DFT results

## monoclinic Cs2AuGaH6 in No. 8
DFT-PBEsol results
formation energy: -0.22 eV atom⁻¹

## rhombohedral AlZn3 in No. 166
DFT (r2SCAN) results
remark: doubtful: the cells may differ in a second way, such as a distortion that only some of them made, so their differences needn't come from the stated change; without LO-TO splitting
highest Γ-point phonon frequency: 263 cm-1

## tetragonal TiVCo2Sb2 in No. 115
optB86b-vdW results
formation energy: -0.41 eV atom⁻¹

## rhombohedral TlBiS2 in No. 166
DFT (r2SCAN) results
remark: doubtful
average electronic part of the relative permittivity: 12.50
directionally averaged lattice thermal conductivity κ_L at 300 K: 0.996 W/mK
300 K lattice thermal conductivity (LTC) transverse to the c axis: 1.123 W/mK
lattice thermal conductivity κ_L along c at 300 K: 0.742 W/mK
orientation-averaged phonon thermal conductivity at 300 K for isotopically pure material: 0.997 W/mK
n_∞ (orientational average): 3.535
experimental value: thermal conductivity 0.875 W/(m K) (300 K)

## OsPdBi in F-43m
DFT (r2SCAN) results
remark: without LO-TO splitting
highest Γ-point phonon frequency: 176 cm-1

## MgLaCuGa2 in I-4m2
AM05 results
mean atomic volume: 19.9 Å³/atom

## tetragonal TaVWRu in No. 99, -1.5% uniaxial strain along [110]
MS0 results
density of states within about 0.2 eV of the Fermi energy: 0.388 states/eV per atom
mean carrier speed at the Fermi energy: 3.770 10⁵ m/s
energy difference ΔE with respect to the unstrained lattice: 3.217 meV per atom
uniaxial normal stress (compression negative): -4.557 GPa

## monoclinic Cd3SbBrCl2 in No. 6
SCAN results
remark: doubtful: it includes the strain energy of another functional's geometry
formation energy: -0.77 eV atom⁻¹

## hexagonal MgPd2Ag3 in No. 191
DFT (r2SCAN) results
D_calc: 8.349 g/cm^3
⟨d_NN⟩: 2.750 Å
length of lattice vector a: 5.278 Å
lattice parameter c: 4.622 Å
mean distance d_avg of the 8 nearest atoms from the Ag site: 2.704 Å

## ScTi5Ru2Al4 in I4mm
vdW-DF-cx results
remark: doubtful: it includes the strain energy of another functional's geometry
formation energy: -0.43 eV atom⁻¹

## LaAuPdGe2 in I-4m2
MACE-MPA-0 (machine-learned potential) results
elastic tensor component C44: 40.21 GPa
Poisson's ratio (Hill): 0.342
longitudinal sound velocity v_l (polycrystalline): 3.735 km/s
transverse elastic wave velocity in the polycrystal: 1.831 km/s
Debye temperature from elastic constants: 223.7 K

## orthorhombic Cu2HgSiSe2S2 in No. 42
DFT-PBEsol results
formation energy: -0.36 eV atom⁻¹

## 2H-TaS2 in No. 194, +1.5% uniaxial strain along [1-100]
rev-vdW-DF2 results
mean atomic volume: 19.3 Å³/atom
experimental value: unstrained TaS2 (P63/mmc): volume 19.18 Å³/atom (diffraction)

## rhombohedral Ti6WO12 in No. 148
vdW-DF-cx results
largest local magnetic moment (spin contribution): 1.460 μ_B

## monoclinic Hf3TiO8 in No. 12, -2.4% biaxial strain in the (001) plane, other dimensions held
SevenNet-0 (machine-learned potential) results
energy difference ΔE with respect to the unstrained lattice: 21.29 meV per atom
mean biaxial stress (tension positive): -11.95 GPa

## monoclinic In4AlSb3P2 in No. 8, +0.5% biaxial strain in the (001) plane
DFT (r2SCAN) results
mean atomic volume: 30.1 Å³/atom

## C15b Laves phase MgCu4Sn, -2% biaxial strain in the (001) plane
DFT (r2SCAN) results
mean atomic volume: 13.9 Å³/atom

## hR24-WB3 in R-3m
vdW-DF results
density of states within about 0.2 eV of the Fermi energy: 0.109 states/eV per atom

## tetragonal AuSn2In in No. 123
PET-OMAD-S (machine-learned potential) results
formation energy: 0.02 eV atom⁻¹

## trigonal Mo2TaW2N5 in No. 156
DFT (r2SCAN) results
formation energy: -0.48 eV atom⁻¹

## monoclinic AgSbO3 in No. 12
DFT-PBEsol results
remark: doubtful: the gap is so narrow that the bands may be crossed or inverted
calculated E_g: 0.05 eV
experimental value: AgSbO3 (ilmenite, R-3): band gap 2.5 eV (ceramic, 300 K, spectroscopic ellipsometry)

## ScAgSn in P63mc
HSE12 results
density of states within about 0.2 eV of the Fermi energy: 0.123 states/eV per atom

## tetragonal LiNaAl2S4 in No. 82
hybrid DFT (HSE06) results
calculated E_g (direct): 4.882 eV

## tetragonal NaAgAl2S4 in No. 82, +2% biaxial strain in the (001) plane, other dimensions held
CHGNet 0.3.0 (machine-learned potential) results
energy difference ΔE with respect to the unstrained lattice: 5.916 meV per atom
mean biaxial stress (tension positive): 1.930 GPa

## C49 HfGe2, +2% uniaxial strain along [001], other dimensions held
optB86b-vdW results
density of states within about 0.2 eV of the Fermi energy: 0.282 states/eV per atom

## WTiNb2C4 in Pmm2
hybrid DFT (HSE06) results
density of states within about 0.2 eV of the Fermi energy: 0.331 states/eV per atom

## Cs2BeO2 in I4/mmm
DFT (LDA) results
formation energy: -1.91 eV atom⁻¹

## trigonal Ir2Al2Ge in No. 164
DFT-PBEsol results
elastic tensor component C33: 302.1 GPa
elastic tensor component C44: 87.72 GPa
Poisson's ratio (Hill): 0.321
longitudinal sound velocity v_l (polycrystalline): 5.225 km/s
transverse elastic wave velocity in the polycrystal: 2.681 km/s
Debye temperature from elastic constants: 358.4 K

## hexagonal Sr2PdCuP2 in No. 187
DFT (r2SCAN) results
lowest Γ-point phonon frequency excluding acoustic modes (imaginary reported as negative): 84.91 cm-1

## rhombohedral Ce2PdZnO6 in No. 148
TASK results
remark: doubtful: the gap is so narrow that the bands may be crossed or inverted
calculated E_g: 0.05 eV

## monoclinic K4SnGeSe2Te2 in No. 6
r2SCAN+rVV10 results
harmonic average of the effective mass of holes over crystal directions: 0.409 m_e
enthalpy of mixing ΔH_mix from the P21/m end members K2SnSeTe and K2GeSeTe: -1.566 meV per atom

## trigonal CoIn2SnBi in No. 156
DFT (r2SCAN) results
remark: without LO-TO splitting
highest Γ-point phonon frequency: 197 cm-1